DFT results

Task: estimate the r2SCAN result for tetragonal HgAu2GeTe4 (I-42m) (uniaxial strain ∥ [100]: +1%) (remark: without LO-TO splitting).
Answer: highest optical phonon frequency at Γ 205 1/cm

Task: estimate the HSE06 result for cubic CoPdNi4 intermetallic (F-43m) (remark: doubtful).
Answer: magnetization M 1.04 μ_B/atom

Task: estimate the HISS result for rhombohedral LuNaAs2O6 (R3).
Answer: calculated band gap 2.69 eV

Task: estimate the MACE-MPA-0+D3(BJ) (machine-learned potential) result for orthorhombic beryllium cadmium oxide (BeCd2O3) (Imm2) (under biaxial strain of -0.8% in the (001) plane).
Answer: lowest zone-center optical phonon frequency (negative if imaginary) 64.68 1/cm

Q: What does r2SCAN give for AlB4N5 (I-4m2) (at 2.5 GPa)?
A: The unit-cell parameter a is 2.638 Å, the c lattice constant is 19.11 Å, the ρ is 3.504 g cm⁻³, the mean nearest-neighbour distance is 1.609 Å, the shortest center-to-vertex distance in the N coordination polyhedron is 1.584 Å and the longest N–neighbour distance in the first coordination sphere is 1.593 Å.

Task: estimate the RS-DDH result for orthorhombic Bi2O2S (Pnnm) (uniaxial strain ∥ [001]: -0.5%).
Answer: calculated band gap 1.51 eV

Q: What does BLYP give for SnGe7Si4 (P3m1)?
A: The formation energy is 0.09 eV per atom.

Q: What does HSE06 give for cubic potassium strontium rhodium hydride (KSrRhH6) (F-43m) (under biaxial strain of +2% in the (110) plane)?
A: The calculated direct gap E_g,dir is 4.404 eV.

Task: estimate the HSE06+BSE result for monoclinic SnCdSiO5 (C2/c) (at 8 gigapascals).
Answer: RI at 589 nm (incl. excitons) 1.879

Q: What does r2SCAN give for trigonal magnesium cadmium oxide (Mg5CdO6) (P-3m1) (cell parameters taken from Mg5ZnO6)?
A: The calculated band gap is 3.50 eV.

Task: estimate the PBEsol result for trigonal NbSi3C4 (P3m1).
Answer: elastic stiffness c33 484.6 GPa, elastic stiffness c44 49.38 GPa, polycrystalline Poisson's ratio ν (Hill average) 0.291, longitudinal sound velocity v_l (polycrystalline) 9.149 km s⁻¹, transverse sound velocity v_t of the polycrystalline aggregate 4.968 km s⁻¹ and elastic-constant Debye temperature T_D 737.0 K

Q: What does r2SCAN give for monoclinic GaAl2InAs2Sb2 (Pm) (under biaxial strain of +0.75% in the (010) plane)?
A: The longest As–neighbour distance in the first coordination sphere is 2.633 Å and the strain perpendicular to the (010) plane is -0.460 %.

Q: What does HSE06 give for NiCuAl (Cmcm) (+2.4% biaxial strain in the (010) plane, other dimensions held)?
A: The calculated band gap is 0.00 eV.

Q: What does PET-MAD-S 1.6+D3(BJ) (machine-learned potential) give for Li2CaMgBr4Cl2 (P1) (+1% uniaxial strain along [010])?
A: The average volume per atom is 24.2 Å³/atom.

Task: estimate the HSE06 result for tetragonal TiRuCu intermetallic (I4mm) (remark: doubtful: it includes the strain energy of another functional's geometry).
Answer: formation energy -0.33 eV per atom

Task: estimate the PBEsol result for HfTaCS (P-6m2).
Answer: formation energy -1.15 eV per atom

Q: What does GW (G₀W₀@r²SCAN) give for tetragonal BaSiN2 (I-42d)?
A: The calculated band gap is 3.37 eV.
In the lab, BaSiN2 (Cmce) shows an optical gap of 4.1 eV (roughly, at an unstated temperature).

Q: What does PBEsol give for hexagonal Ca2Li2PAs (P-6m2)?
A: The harmonic average of the effective mass of holes over crystal directions is 0.226 m₀, the isotropic shear modulus μ (Hill approximation) is 41.90 GPa, the Young's modulus (Voigt–Reuss–Hill average) is 98.41 GPa, the elastic stiffness c11 is 119.7 GPa and the elastic stiffness c12 is 26.25 GPa.

Q: What does PBEsol give for trigonal Fe2CoIr6 intermetallic (P-31m)?
A: The unit-cell parameter a is 4.625 Å, the c lattice constant is 6.382 Å, the ρ is 18.60 g cm⁻³, the mean nearest-neighbour distance is 2.566 Å, the shortest center-to-vertex distance in the Ir coordination polyhedron is 2.566 Å and the longest Ir–neighbour distance in the first coordination sphere is 2.751 Å.

Task: estimate the PBEsol result for monoclinic CdLi2SiSe2STe (Cm) (under biaxial strain of +1.6% in the (001) plane).
Answer: ε(0) 9.4

Q: What does GW (G₀W₀@HSE06) give for tetragonal indium gallium nitride (InGa4N5) (I-4m2)?
A: The calculated direct gap E_g,dir is 2.412 eV.
Experiment gives InGa4N5 (alloy, P63mc) a band gap of 2.58 eV (film, 51 nm, band-edge photoluminescence peak).

Q: What does PBEsol give for cubic CaRuPdIn intermetallic (F-43m)?
A: The incompressibility is 115 GPa.

Q: What does PBEsol give for BeMg3SeTeS2 (Cm) (+1.6% uniaxial strain along [010])?
A: The calculated band gap is 2.54 eV.

Q: What does optB88-vdW give for monoclinic strontium vanadium oxide (SrV2O6) (C2/m) (at 4 gigapascals)?
A: The average volume per atom is 12.6 Å³/atom.
As measured, SrV2O6 (Pnma) at ambient pressure has a volume of 12.49 Å³/atom (diffraction).

Task: estimate the PBEsol result for monoclinic GaInAlBAs4 (Pm).
Answer: average volume per atom 21.5 Å³/atom

Task: estimate the r²SCAN+D3(BJ)-ATM result for tetragonal magnesium cadmium zinc telluride (Mg2CdZnTe4) (P-42m).
Answer: average volume per atom 32.3 Å³/atom

Q: What does r2SCAN give for tetragonal WRu2Ni intermetallic (I4/mmm)?
A: The DOS near E_F (about ±0.2 eV) is 1.030 states/eV per atom and the mean Fermi velocity ⟨v_F⟩ is 4.067 10⁵ m/s.

Q: What does HISS give for hexagonal gold lithium indium oxide (AuLiIn2O4) (P-6m2) (at 4 gigapascals) (remark: without LO-TO splitting)?
A: The highest optical phonon frequency at Γ is 943 1/cm.

Task: estimate the HSE06 result for Ca2SSe (P4/mmm) (+1.5% biaxial strain in the (001) plane, other dimensions held).
Answer: calculated band gap 3.28 eV

Q: What does r²SCAN+rVV10 give for tetragonal ScNbMoGa intermetallic (P4mm) (under biaxial strain of +1% in the (110) plane)?
A: The DOS near E_F (about ±0.2 eV) is 0.657 states/eV per atom, the mean Fermi velocity ⟨v_F⟩ is 3.389 10⁵ m/s, the total energy per atom referenced to zero strain is 2.123 meV per atom and the avg. in-plane stress (+ = tension) is 1.964 GPa.

Task: estimate the PBEsol result for rhombohedral Al4C3 (R-3m) (+5.4% shear strain between [0001] and [11-20]).
Answer: ε(0) 17.7

Task: estimate the PET-OMAD-S (machine-learned potential) result for In3AlAs2Sb2 (P3m1) (+2% uniaxial strain along [0001]).
Answer: lowest zone-center optical phonon frequency (negative if imaginary) 29.30 1/cm